NbRuS$_4$ (#187)
functional: rVV10
remark: without LO-TO splitting
highest zone-center phonon: 381 cm⁻¹

MoN$_2$Ti (#9)
functional: PBEsol
formation energy: -1.20 eV per atom

Au$_2$CuSn (#187)
functional: MS2
remark: doubtful: it includes the strain energy of another functional's geometry
formation energy: 0.05 eV per atom

In2AlAs3 (Pm)
functional: MACE-MPA-0 (machine-learned potential)
volume: 27.4 Å³ per atom

Ge$_4$SiSn$_3$ (#215)
functional: GFN1-xTB (tight binding)
volume: 26.7 Å³ per atom

BiSbTe$_3$, 2D sheet, +6% equibiaxial in-plane strain
functional: LDA
remark: without LO-TO splitting
highest zone-center phonon: 146 cm⁻¹

N$_7$Sc$_6$Y (#166)
functional: LDA
remark: doubtful: it includes the strain energy of another functional's geometry
formation energy: -2.34 eV per atom

GaInSb$_2$ (#156)
functional: MACE-MPA-0 (machine-learned potential)
bulk modulus: 44 GPa

As$_2$MoP$_2$W (#8), uniaxial strain ε = -1% along [001]
functional: AM05
density of states within about 0.2 eV of the Fermi level: 0.184 states/eV per atom

AgHf$_2$LaO$_6$ (#123)
functional: PBE
density: 8.433 g/cm³
mean distance to the nearest neighbour: 2.209 Å
lattice constant a: 4.068 Å
lattice constant c: 8.327 Å
mean distance from the Hf site to its 6 nearest neighbours: 2.066 Å

In$_2$SSe (#160), [1$\bar{1}$00]–[0001] shear strain: +1.12%
functional: PBE+D3(BJ)
energy relative to the unstrained cell: 0.111 meV/atom
shear stress: 0.127 GPa

CdO$_4$Zn$_3$ (#121)
functional: MACE-MPA-0 (machine-learned potential)
elastic constant C44: 52.91 GPa
Poisson's ratio (Hill average): 0.370
longitudinal speed of sound in a polycrystal: 5.289 km/s
transverse speed of sound in a polycrystal: 2.403 km/s
elastic Debye temperature: 339.4 K

graphite (carbon) (#194), under biaxial strain of +2% in the (0001) plane
functional: vdW-DF
volume: 9.8 Å³ per atom
lab value: unstrained C (P63/mmc): volume 8.82 Å³/atom (diffraction)

Cd$_4$PbSe$_5$ (#12)
functional: LDA
formation energy: -0.50 eV per atom

NiRuSi$_4$ (#166), at 3 GPa
functional: PBEsol
volume: 13.7 Å³ per atom

HfN$_5$Zr$_4$ (#87), under biaxial strain of +2.4% in the (100) plane
functional: MACE-MPA-0 (machine-learned potential)
energy relative to the unstrained cell: 20.19 meV/atom
mean in-plane stress, positive in tension: 10.64 GPa

C$_2$Co$_3$Mg$_2$Ni$_3$ (#99)
functional: PBEsol
density of states within about 0.2 eV of the Fermi level: 0.604 states/eV per atom

rock salt cesium chloride (#225)
functional: GW (G0W0@PBE)
theoretical band gap: 7.63 eV
lab value: CsCl (Pm-3m): band gap 8.0 eV

AuCuF2 (R3m), at 1.5 GPa
functional: PBE
volume: 13.7 Å³ per atom

chalcopyrite silver gallium diselenide (#122)
functional: PBEsol
remark: doubtful: the gap is so narrow that the bands may be inverted
electron effective mass: 0.04 electron masses

tantalum mononitride (#194), -4.5% equibiaxial strain in (0001), other strain components zero
functional: AM05
theoretical band gap: 0.00 eV
lab value: unstrained TaN (ε, hexagonal, P-62m): band gap 0 eV (a metal, no gap)

cubic potassium hexabromoosmate(IV)
functional: MACE-MPA-0 (machine-learned potential)
volume: 33.7 Å³ per atom
lab value: volume 30.35 Å³/atom (diffraction)

Al2GaP3 (Imm2)
functional: PBEsol
volume: 20.4 Å³ per atom

GaSi (#216)
functional: LDA
formation energy: 0.31 eV per atom

LuLaRu6Ge4 (P6/mmm), at 3 GPa
functional: PBEsol
volume: 16.5 Å³ per atom

O$_8$Ti$_3$Zr (#10), under biaxial strain of +3% in the (100) plane
functional: PET-OMAD-S (machine-learned potential)
volume: 11.1 Å³ per atom

Cd$_3$MnSe$_4$ (#25)
functional: r²SCAN+rVV10
hole mass (harmonic mean over directions): 0.340 m_e
largest spin moment on one atom: 4.299 μB

AsFNa$_2$ (#187), at 5 GPa
functional: PBEsol
density of states within about 0.2 eV of the Fermi level: 0.135 states/eV per atom

CrHfN$_2$ (#174)
functional: PBEsol
remark: not the ground state; doubtful
volume: 10.4 Å³ per atom

Sc2InN3 (I4/mmm)
functional: PBEsol
bulk modulus: 199 GPa

gadolinium scandate (#62), uniaxial strain ε = +1.6% along [010]
functional: rigid-ion Morse (force field)
energy relative to the unstrained cell: 1.911 meV/atom
uniaxial stress, positive in tension: 2.930 GPa

HfO$_5$Sc$_2$ (#36)
functional: PBEsol
longest distance from O to its first shell of neighbours: 2.277 Å